We ran r2SCAN meta-GGA on orthorhombic BeWPaB in P2₁2₁2₁ and found that its atomic volume is 14.0 A^3/atom.
When K2Nb2WO9 in P3m1 is calculated with r2SCAN meta-GGA, the atomic volume is 13.3 A^3/atom.
We ran r2SCAN+rVV10 on tetragonal AlKBr₄ in I4₁/a and found that its atomic volume is 32.5 A^3/atom.
We ran r2SCAN meta-GGA on trigonal CdLi₄B₄ in P3̄m1 and found that its atomic volume is 12.5 A^3/atom.
In experiments on KBiS2 (R-3m), the volume is 27.18 Å³/atom (293 K, diffraction). We ran r2SCAN+rVV10 on KBiS2 in C2/c and found that its atomic volume is 28.9 A^3/atom.
We ran r2SCAN meta-GGA on cubic Ru₄Nb₃Sc in Im3̄m and found that its atomic volume is 15.8 A^3/atom.
We ran r2SCAN meta-GGA on Dy2Tl5In in P4/mmm and found that its atomic volume is 26.0 A^3/atom.
We ran HSE06 hybrid DFT on rhombohedral CaPoO₃ in R3c and found that its atomic volume is 15.7 A^3/atom.
We ran r2SCAN meta-GGA on cubic SnPdTe in F4̄3m and found that its atomic volume is 24.6 A^3/atom.
Measurements on PdSn4 (Aea2) find a volume of 23.55 Å³/atom (diffraction). When PdSn4 in Im-3m is calculated with r2SCAN meta-GGA, the atomic volume is 26.3 A^3/atom.
We ran vdW-DF3-opt2 on GeAsTe in R-3m and found that its atomic volume is 27.4 A^3/atom.
When tetragonal PdNbRbAs₂ in I4̄m2 is calculated with r2SCAN meta-GGA, the atomic volume is 25.1 A^3/atom.